{"formula": "sidorenkite (Na₃MnCO₇P)", "xc": "r2SCAN+U", "largest on-site spin moment (sphere-integrated) [Bohr magnetons]": 4.20}
{"formula": "barium cobalt sulfide BaCo₂S₃", "sg": "Cmcm", "xc": "DFT (r2SCAN)", "largest on-site spin moment (sphere-integrated) [Bohr magnetons]": 2.01, "stabilization energy of the best altermagnetic state over the best competing magnetic state [meV per magnetic atom]": -25}
{"formula": "FeCoAl₂ intermetallic", "sg": "I4/mmm", "xc": "DFT (r2SCAN)", "largest on-site spin moment (sphere-integrated) [Bohr magnetons]": 1.96}
{"formula": "rutile CoF₂", "xc": "r2SCAN+U", "largest on-site spin moment (sphere-integrated) [Bohr magnetons]": 2.64, "average spin splitting within 1 eV below the valence band maximum [eV]": 0.043, "avg. spin splitting (CBM to CBM + 1 eV) [eV]": 0.007, "stabilization energy of the best altermagnetic state over the best competing magnetic state [meV per magnetic atom]": 2.2, "expt.": "ordered moment = 2.57 μB (for Co, at a low temperature)"}
{"formula": "CrCaOTe₂", "sg": "C2/m", "xc": "DFT (r2SCAN)", "largest on-site spin moment (sphere-integrated) [Bohr magnetons]": 3.07}
{"formula": "Sc₄Fe₃Al₁₆ intermetallic", "sg": "P4/mmm", "xc": "DFT (r2SCAN)", "largest on-site spin moment (sphere-integrated) [Bohr magnetons]": 1.67}
{"formula": "zinc chromium rhodium oxide ZnCrRhO₄", "sg": "Imma", "xc": "r2SCAN+U", "largest on-site spin moment (sphere-integrated) [Bohr magnetons]": 2.44, "stabilization energy of the best altermagnetic state over the best competing magnetic state [meV per magnetic atom]": -1.0}
{"formula": "MnAu₂Zn₃ intermetallic", "sg": "Cmmm", "xc": "DFT (r2SCAN)", "largest on-site spin moment (sphere-integrated) [Bohr magnetons]": 3.94}
{"formula": "barium actinium manganese oxide Ba₂Ac₂Mn₄O₁₁", "sg": "Cmmm", "xc": "r2SCAN+U", "largest on-site spin moment (sphere-integrated) [Bohr magnetons]": 3.33}
{"formula": "NiSb(PO4)2", "sg": "P21/m", "xc": "r2SCAN+U", "largest on-site spin moment (sphere-integrated) [Bohr magnetons]": 1.72}
{"formula": "Ta₂Ce₂O₇Cl₂", "sg": "C2/m", "xc": "r2SCAN+U", "largest on-site spin moment (sphere-integrated) [Bohr magnetons]": 0.93}
{"formula": "Rh₂FeGa intermetallic", "sg": "P4/mmm", "xc": "DFT (r2SCAN)", "largest on-site spin moment (sphere-integrated) [Bohr magnetons]": 3.40}
{"formula": "barium rhenium oxide Ba₂ReO₅", "sg": "Pnma", "xc": "DFT (r2SCAN)", "largest on-site spin moment (sphere-integrated) [Bohr magnetons]": 0.32, "stabilization energy of the best altermagnetic state over the best competing magnetic state [meV per magnetic atom]": -8.9}
{"formula": "CoSc2SnO6", "sg": "R3", "xc": "r2SCAN+U", "largest on-site spin moment (sphere-integrated) [Bohr magnetons]": 2.60}
{"formula": "Mn2RhSi", "sg": "I-4m2", "xc": "DFT (r2SCAN)", "largest on-site spin moment (sphere-integrated) [Bohr magnetons]": 3.55}
{"formula": "barium ruthenium tantalum oxide Ba₄Ru₃TaO₁₂", "sg": "R3̄m", "xc": "DFT (r2SCAN)", "largest on-site spin moment (sphere-integrated) [Bohr magnetons]": 0.78}
{"formula": "LaFe", "sg": "R-3m", "xc": "r2SCAN+rVV10", "largest on-site spin moment (sphere-integrated) [Bohr magnetons]": 2.55}
{"formula": "strontium nickel ruthenium oxide Sr₃NiRu₂O₉", "sg": "P3̄m1", "xc": "r2SCAN+U", "largest on-site spin moment (sphere-integrated) [Bohr magnetons]": 1.71}
{"formula": "bismuth chromium oxide BiCrO₃", "sg": "Pnma", "xc": "r2SCAN+U", "largest on-site spin moment (sphere-integrated) [Bohr magnetons]": 2.41, "average spin splitting within 1 eV below the valence band maximum [eV]": 0.038, "avg. spin splitting (CBM to CBM + 1 eV) [eV]": 0.023, "stabilization energy of the best altermagnetic state over the best competing magnetic state [meV per magnetic atom]": 3.5, "expt.": "BiCrO3 (monoclinic distorted perovskite, C2/c): ordered moment = 2.55 μB (powder, for Cr, neutron diffraction)"}
{"formula": "copper ruthenium oxide Cu₂Ru₃O₈", "sg": "C2/m", "xc": "r2SCAN+U", "largest on-site spin moment (sphere-integrated) [Bohr magnetons]": 1.08}
{"formula": "TiNi intermetallic", "sg": "I4/mmm", "xc": "DFT (r2SCAN)", "largest on-site spin moment (sphere-integrated) [Bohr magnetons]": 0.96}
{"formula": "yttrium manganese platinum silicide Y₂MnPt₃Si₄", "sg": "P4̄m2", "xc": "DFT (r2SCAN)", "largest on-site spin moment (sphere-integrated) [Bohr magnetons]": 3.46}
{"formula": "LaFeNi", "sg": "Imma", "xc": "DFT (r2SCAN)", "largest on-site spin moment (sphere-integrated) [Bohr magnetons]": 2.74, "stabilization energy of the best altermagnetic state over the best competing magnetic state [meV per magnetic atom]": -275}
{"formula": "MnAu₂Zn₂ intermetallic", "sg": "C2/m", "xc": "DFT (r2SCAN)", "largest on-site spin moment (sphere-integrated) [Bohr magnetons]": 4.12}